DFT results

Q: What does DFT (PBE) give for monoclinic ordered Hf₀.₅Zr₀.₅N (P2/m)?
A: The atomic volume is 11.9 Å³/atom.

Task: estimate the PW91 result for tetragonal perovskite TiBaO₃.
Answer: atomic volume 13.3 Å³/atom
As measured, TiBaO3 (P4mm) has a volume of 12.86 Å³/atom (diffraction).

Q: What does PBE+D3(BJ) give for monoclinic Sn₃S₂Se₄ (C2/m) (+1% isotropic strain within the (100) plane)?
A: The atomic volume is 24.8 Å³/atom.

Task: estimate the DFT-LDA result for orthorhombic TlYBr₄ (Cmmm) (under uniaxial strain of +2.25% in the [001] direction).
Answer: atomic volume 35.5 Å³/atom

Q: What does r²SCAN+D3(BJ) give for trigonal SnZrTe₄ (P3̄m1) (+1% isotropic strain within the (0001) plane)?
A: The atomic volume is 32.2 Å³/atom.

Task: estimate the SevenNet-l3i5+D3(BJ) (machine-learned potential) result for trigonal ordered Hf₀.₅Zr₀.₅S₂ (P3̄m1).
Answer: atomic volume 21.8 Å³/atom

Q: What does DFT (PBE) give for LaIr3Si2 (P6/mmm)?
A: The atomic volume is 17.1 Å³/atom.

Task: estimate the MACE-MPA-0 (machine-learned potential) result for rhombohedral CdCsAs₃O₆ (R3).
Answer: atomic volume 21.7 Å³/atom

Task: estimate the DFT (PBE) result for Co2PtNiSi4 (Pm).
Answer: atomic volume 12.8 Å³/atom

Task: estimate the DFT (PBEsol) result for PdAs2 (Pa-3).
Answer: atomic volume 17.9 Å³/atom
As measured, it has a volume of 17.87 Å³/atom (diffraction).

Task: estimate the r2SCAN meta-GGA result for tetragonal Mo₂La₃N₃O₄ (I4̄m2).
Answer: atomic volume 13.6 Å³/atom

Task: estimate the PET-OMat-S (machine-learned potential) result for ceria (CeO2) (Fm-3m).
Answer: atomic volume 13.6 Å³/atom
As measured, it has a volume of 13.18 Å³/atom (298 K, diffraction).

Task: estimate the DFT (PBE) result for tetragonal LuYO₃ (I4/mcm).
Answer: atomic volume 14.1 Å³/atom

Task: estimate the DFT (PBEsol) result for rhombohedral NiCo (R3̄m).
Answer: atomic volume 10.4 Å³/atom

Q: What does RPBE give for Cd2NF (R-3m)?
A: The atomic volume is 15.9 Å³/atom.

Q: What does PET-MAD-S 1.6 (machine-learned potential) give for tetragonal ordered Sc₀.₆In₀.₄N (I4/mmm) (+1% isotropic strain within the (001) plane)?
A: The atomic volume is 12.0 Å³/atom.

Task: estimate the DFT (PBEsol) result for rhombohedral ZrAl₂SrO₆ (R32).
Answer: atomic volume 10.2 Å³/atom

Q: What does GFN1-xTB (tight binding) give for orthorhombic AgW₆ (Fmmm)?
A: The atomic volume is 17.4 Å³/atom.

Task: estimate the MACE-MPA-0 (machine-learned potential) result for cubic NbTaRb₂O₆ (Fm3̄m).
Answer: atomic volume 13.7 Å³/atom

Q: What does DFT (PBEsol) give for monoclinic AlGa₂BN₄ (Pm) (-1% isotropic strain within the (001) plane)?
A: The atomic volume is 9.5 Å³/atom.

Q: What does rSCAN give for orthorhombic GeNb₃C₃Sn (Pmm2)?
A: The atomic volume is 16.9 Å³/atom.

Task: estimate the WC result for chalcopyrite MgSiAs₂ (I4̄2d).
Answer: atomic volume 23.8 Å³/atom

Q: What does DFT (PBEsol) give for trigonal Lu₂Ge₂O₅ (P3̄m1) (pressurized to 1.5 GPa)?
A: The atomic volume is 13.7 Å³/atom.

Q: What does DFT (PBEsol) give for trigonal ordered Mg₀.₅Zn₀.₅O (P3m1)?
A: The atomic volume is 11.9 Å³/atom.